Computed values

## Cu2CrS4 (P-42m), biaxially strained by -2% in the (001) plane
r²SCAN+rVV10 results
energy relative to the unstrained cell: 6.873 meV/atom
mean in-plane stress, positive in tension: -2.862 GPa

## FrAgS (Cmcm)
r2SCAN results
lattice constant a: 7.248 Å
lattice constant b: 9.029 Å
lattice constant c: 6.536 Å
density: 5.636 g/cm³
mean distance to the nearest neighbour: 2.792 Å
mean distance from Ag to its 2 nearest neighbours: 2.366 Å

## In3NAsSb (P3m1), -0.5% uniaxial strain along [1-100]
PBEsol results
volume: 25.4 Å³/atom

## Ta4Mo (C2/m)
PBEsol+DMFT results
largest lasting moment of a d shell in the paramagnet: 0.000 μB
largest instantaneous moment of a d shell: 1.735 μB
mass enhancement of the quasiparticles: 1.014

## GeSe2O6 (P21/c)
PBEsol0 results
calculated smallest direct gap: 6.548 eV
experiment: band gap = 5.27 eV (powder, optical diffuse reflectance)

## Zn2SeTe (I-42d)
PET-OMat-S+D3(BJ) (machine-learned potential) results
shear modulus (Hill average): 23.86 GPa
Young's modulus (Hill average): 62.50 GPa
elastic constant C11: 74.20 GPa
elastic constant C12: 44.88 GPa
elastic constant C13: 45.40 GPa
elastic constant C33: 72.54 GPa

## TiRh3In2 (P4/mmm)
MACE-MPA-0 (machine-learned potential) results
lowest optical phonon at the zone centre (negative if imaginary): 71.89 cm⁻¹

## scheelite-type scandium vanadate (I41/a)
PET-OMat-S (machine-learned potential) results
volume: 10.8 Å³/atom
experiment: ScVO4 (I41/amd): volume = 11.79 Å³/atom (296 K, diffraction)

## In3GaP3As (Amm2), +3% biaxial strain in the (001) plane
GW (G0W0 from r²SCAN) results
calculated smallest direct gap: 0.896 eV

## ordered Sr0.5Ca1.5Zn (P4/mmm)
PBEsol results
resistivity times mean free path, ρλ (along c): 19.84 10⁻¹⁶ Ω m²
Poisson's ratio (Hill average): 0.216
longitudinal speed of sound in a polycrystal: 3.925 km/s
transverse speed of sound in a polycrystal: 2.363 km/s
elastic Debye temperature: 249.0 K

## SbInS3 (R3c)
EV93 results
calculated band gap: 1.29 eV

## orthorhombic NiGe (Pnma), -2% biaxial strain in the (001) plane
r2SCAN results
volume: 13.1 Å³/atom
experiment: unstrained NiGe (Pnma): volume = 13.40 Å³/atom (diffraction)

## AlB2-type scandium diboride
PBEsol results
remark: doubtful: two programs disagree under PBEsol
resistivity from phonons at 300 K (along c): 8.372 μΩ cm
experiment: resistivity = 55 μΩ cm

## ordered Ge0.75Sn0.25 (C2/m)
r2SCAN results
volume: 25.8 Å³/atom

## Ga4N3P (P3m1)
r2SCAN results
density: 5.484 g/cm³
mean distance to the nearest neighbour: 1.994 Å
lattice constant a: 3.336 Å
lattice constant c: 11.05 Å
mean distance from the P site to its 4 nearest neighbours: 2.247 Å

## Mg3HgS2Se2 (R3m)
PBEsol results
remark: without LO-TO splitting
highest zone-center phonon: 365 cm-1